## Fe3Pt (Pm-3n, No. 223)
DFT-r2SCAN results
cell volume per atom: 13 Å^3/atom
experimental value: Fe3Pt (Pm-3m): volume = 12.97 Å³/atom (diffraction)

## cubic lead fluoride
DFT-r2SCAN results
cell volume per atom: 17 Å^3/atom
experimental value: volume = 17.38 Å³/atom (diffraction)

## Pd3ZnIn4 (Im-3m, No. 229)
r2SCAN+rVV10 results
cell volume per atom: 18 Å^3/atom

## NaSn2N2 (R-3m, No. 166)
r2SCAN+rVV10 results
cell volume per atom: 15 Å^3/atom

## Co2Pd3O9 (P-1)
DFT-r2SCAN results
cell volume per atom: 10 Å^3/atom

## Ta2Nb2V7Ge (R-3m, No. 166)
DFT-r2SCAN results
cell volume per atom: 15 Å^3/atom

## TaAlSi (Fdd2, No. 43)
DFT-r2SCAN results
cell volume per atom: 15 Å^3/atom

## In5Ta5O4(CN2)F20 (Cm, No. 8)
DFT-HSE06 results
cell volume per atom: 21 Å^3/atom

## Ba3Th3Cu6Sb8 (R3, No. 146)
r2SCAN+rVV10 results
cell volume per atom: 25 Å^3/atom

## HgGaAlSiAs4 (P-421m)
r2SCAN+rVV10 results
cell volume per atom: 23 Å^3/atom

## PbYBiZrO6 (P4bm, No. 100)
r2SCAN+rVV10 results
cell volume per atom: 15 Å^3/atom

## CdIr2O4 (Fd-3m, No. 227)
DFT-r2SCAN results
cell volume per atom: 13 Å^3/atom

## scandium monotelluride (ScTe) (Fm-3m, No. 225)
DFT-r2SCAN results
cell volume per atom: 25 Å^3/atom
experimental value: ScTe (P63/mmc): volume = 24.71 Å³/atom (293 K, diffraction)

## IrGe4 (P3_121, No. 152)
DFT-r2SCAN results
cell volume per atom: 18 Å^3/atom

## Bi6TaO12 (R-3, No. 148)
r2SCAN+rVV10 results
cell volume per atom: 15 Å^3/atom

## Zn2HfMo4N8 (P2/m, No. 10)
DFT-r2SCAN results
cell volume per atom: 10 Å^3/atom